First-principles data

We ran DFT (PBEsol) on rhombohedral AsIMg2 (space group R3m, no. 160) (remark: without LO-TO splitting) and found that its highest Γ-point phonon frequency is 344 cm⁻¹.
When tetragonal AlInSb2 (space group P-4m2, no. 115) (+1.5% [001] uniaxial strain) is calculated with DFT-LDA (remark: without LO-TO splitting), the highest Γ-point phonon frequency is 313 cm⁻¹.
When trigonal LaLuO3 (space group P3m1, no. 156) (-2.4% (0001) biaxial strain) is calculated with DFT (PBE) (remark: without LO-TO splitting), the highest Γ-point phonon frequency is 508 cm⁻¹.
We ran PET-OMat-S (machine-learned potential) on orthorhombic Ni4PtSi10 (space group Immm, no. 71) (remark: without LO-TO splitting) and found that its highest Γ-point phonon frequency is 427 cm⁻¹.
When tetragonal AlLa2RuS6 (space group P4/mmm, no. 123) is calculated with MACE-MPA-0 (machine-learned potential) (remark: without LO-TO splitting), the highest Γ-point phonon frequency is 380 cm⁻¹.
We ran PET-OMat-S (machine-learned potential) on ω-Ta (space group P6/mmm, no. 191) (remark: without LO-TO splitting) and found that its highest Γ-point phonon frequency is 144 cm⁻¹.
When tetragonal Ba2BiO6Ta (space group I4/m, no. 87) is calculated with PET-OMAD-S (machine-learned potential) (remark: without LO-TO splitting), the highest Γ-point phonon frequency is 750 cm⁻¹.
When tetragonal CaF2 (space group P4_2/mnm, no. 136) (+1.2% (001) biaxial strain) is calculated with DFT (PBE) (remark: without LO-TO splitting), the highest Γ-point phonon frequency is 402 cm⁻¹. In the lab, unstrained CaF2 (fluorite, Fm-3m) shows a highest zone-centre phonon of 323 cm⁻¹ (single crystal, 300 K, Raman spectroscopy).
We ran PBE+D3 on SnGeO4 (space group Cmmm) (+2.4% uniaxial strain along [010]) (remark: without LO-TO splitting) and found that its highest Γ-point phonon frequency is 715 cm⁻¹.
We ran PW91 on cubic GeSi7 (space group P-43m, no. 215) (remark: without LO-TO splitting) and found that its highest Γ-point phonon frequency is 486 cm⁻¹.
We ran DFT (PBEsol) on trigonal Al2AsP (space group P3m1, no. 156) (-2.4% [0001] uniaxial strain) (remark: without LO-TO splitting) and found that its highest Γ-point phonon frequency is 426 cm⁻¹.
We ran PET-OMat-S (machine-learned potential) on trigonal Al6AsP5 (space group P3m1, no. 156) (remark: without LO-TO splitting) and found that its highest Γ-point phonon frequency is 464 cm⁻¹.